DFT results

In the lab, BN (hexagonal (layered), P63/mmc) shows a smallest direct gap of 6.42 eV (film, 300 K, photocurrent excitation spectroscopy). With PBE0@PBE, we obtain for h-BN (P63/mmc) (-3% uniaxial strain along [11-20]) (remark: doubtful: the step to a band edge, which was taken from another method's bands, may not hold here) a computed minimum direct band gap of 5.613 eV. Calculations on TlAu₃S₂ (No. 12) (lattice parameters set to KAu₃S₂ values) with HSE06@PBE yield a computed bandgap of 1.56 eV. Calculations on AuCuFe₂P₂ (No. 115) with PBE yield a magnetic moment per atom of 0.56 μ_B/atom. With r2SCAN, we obtain for Pt₂CdCoO₄ (No. 10) (remark: doubtful: the average over energy may be far from the value at the Fermi level itself, and can even change the other way) an electronic density of states near the Fermi level (within about 0.2 eV) of 0.520 states/eV per atom. With PBE+D3(BJ), we obtain for SbB5N6 (P-6m2) an electronic density of states near the Fermi level (within about 0.4 eV) of 0.136 states/eV per atom. Calculations on InHgAsS3 (Cc) (+1.5% biaxial strain in the (001) plane) with PBE yield a lattice parameter along the a axis of 7.162 Å, a b of 11.91 Å, a c lattice constant of 8.105 Å, a D_calc of 5.035 g/cm^3, a mean NN distance of 2.436 Å and a minimum first-shell coordination distance d_min of As of 2.265 Å. With rev-vdW-DF2, we obtain for Si₆C₅Ge (No. 156) (at a pressure of 4.5 GPa) a mean atomic volume of 11.9 Å^3/atom. With PBE, we obtain for Ag3Cu3Sn2 (Pm) (+2% uniaxial strain along [100]) a longest Ag bond length in the first coordination shell of 3.320 Å and a mean lateral strain ε_lat of -0.842 %.